Calculated properties

PET-OMAD-S (machine-learned potential) predicts that ordered Ca2Se0.5S2.5 in Cm has a volume of 22 Å3/atom.
r²SCAN gives Mg5Pd3Zn3Zr in Imm2 a volume of 17 Å3/atom.
r²SCAN gives Cl4Fr2Sn in I4/mmm a volume of 39 Å3/atom.
HSE predicts that Al2Ir3Ta in P4/mmm has a volume of 14 Å3/atom.
vdW-DF-cx predicts that IrTi in Pnma has a volume of 15 Å3/atom. Experiment gives IrTi (P4/mmm) a volume of 14.74 Å³/atom (diffraction).
GGA-PBEsol gives ordered AlP0.6As0.4 in Imm2 (under an applied pressure of 2 GPa) a volume of 21 Å3/atom.
LAK gives GaNbO4 in F-43m a volume of 26 Å3/atom. Experimentally, GaNbO4 (C2) has a volume of 12.59 Å³/atom (diffraction).
GGA-PBEsol gives ordered Mg0.5Zn0.5O in R-3m (-0.8% strain applied along the [0001] axis) a volume of 9 Å3/atom.
HSE predicts that As4Mg2PbSn3 in Pm has a volume of 25 Å3/atom.
r²SCAN gives BiNbRh in F-43m a volume of 21 Å3/atom.
PET-OMat-S (machine-learned potential) predicts that Cu3HfS4 in P-43m has a volume of 22 Å3/atom.
DFT-LDA predicts that Y2SnN in R-3m has a volume of 20 Å3/atom.
HSE gives HfN3TiV in P3m1 (+1.6% (0001) biaxial strain) a volume of 10 Å3/atom.
rVV10 gives ordered GaTe0.5S0.5 in C2/m a volume of 28 Å3/atom.
GGA-PBEsol predicts that AlB2 in P6/mmm has a volume of 8 Å3/atom.
GGA-PBEsol gives AlPt in P4/mmm a volume of 14 Å3/atom.
PET-OMAD-S+D3(BJ) (machine-learned potential) gives ordered Mg0.5Zn0.5Te in P-4m2 (-2.25% (001) biaxial strain) a volume of 29 Å3/atom.
GGA-PBEsol gives TiV5 in P2/m a volume of 14 Å3/atom.
GGA-PBEsol predicts that ordered In0.5Al0.5N in P3m1 (-1% (11-20) biaxial strain) has a volume of 13 Å3/atom.
PET-MAD-S 1.6 (machine-learned potential) gives Au3GeY in P4mm a volume of 20 Å3/atom.
r²SCAN predicts that GePtSi in Pmn21 has a volume of 17 Å3/atom.
HSE gives Mg2GeTe4 in I-42m a volume of 35 Å3/atom.
PET-MAD-S 1.6 (machine-learned potential) predicts that CuSe3SrY in Cmcm has a volume of 25 Å3/atom.
Stillinger-Weber (force field) predicts that ordered Cd0.2Zn0.8Se0.8Te0.2 in R3m (+1.6% (11-20) biaxial strain) has a volume of 25 Å3/atom.